| Compound | Symmetry | System | Functional | Remark | Result | lab value |
|---|---|---|---|---|---|---|
| NaMnF3 | Pnma | - | r2SCANh | in its own antiferromagnetic order | total magnetic moment per atom 0.0 μB per atom | - |
| cesium cadmium gold sulfide CsCdAuS2 | Cmme | on the r2SCAN+rVV10 structure | G₀W₀@HSE06 | - | computed E_gap 3.8 eV | CsCdAuS2 (orthorhombic): band gap 3.06 eV |
| 1T-TiTe2 | P-3m1 | on the r2SCAN+rVV10 structure | PBEsol-1/2 | - | computed E_gap 0.0 eV | band gap 0 eV (metallic, no gap) |
| calcium vanadium oxide CaV2O6 | C2/m | - | r²SCAN | - | a-axis length 10.114 Å; b-axis lattice constant 3.636 Å; unit-cell edge length c 7.131 Å; angle between the a and c axes 103.50 degrees | a = 10.049, b = 3.671, c = 7.033 Å (powder XRD, on the paper's own axes) |